According to r2SCAN, Pu2Pd2In (P4/mbm) (remark: not the ground state) has an average DOS within approximately ±0.2 eV of the Fermi level of 1.137 states/eV per atom, a near-E_F spin polarization of 44.41 % and a max. atomic spin moment m_s of 4.894 μ_B. According to PET-MAD-S 1.6 (machine-learned potential), TaIrGe (P-43m) has an E_f of -0.37 eV/atom. At the PBEsol level, ordered CsHgBrI1.5Cl0.5 (Pm) ([001] axis strained uniaxially by -0.8%) shows an energy relative to the unstrained structure of 0.068 meV per atom and a uniaxial normal stress (compression negative) of -0.031 GPa. According to SOGGA, AgCuSnTe3 (P2_1/m) has an E_f of -0.09 eV/atom. At the LDA level, Nb2V3Fe (R-3m) (-1.6% biaxial strain in the (0001) plane) shows an average DOS within approximately ±0.2 eV of the Fermi level of 0.973 states/eV per atom. According to r2SCAN, K3MnZn2F9 (P6_3/mmc) has a max. atomic spin moment m_s of 4.610 μ_B. When Ag3PS4 (Pmn21) is measured, the volume is 21.32 Å³/atom (diffraction). According to PET-OMAD-S (machine-learned potential), silver thiophosphate (P-43m) has an average volume per atom of 20.9 Å^3/atom. According to PET-OMat-S (machine-learned potential), Mn3Ru4Zn (R-3m) has a min. optical phonon freq. at Γ (imag. as negative) of 111.6 cm^-1.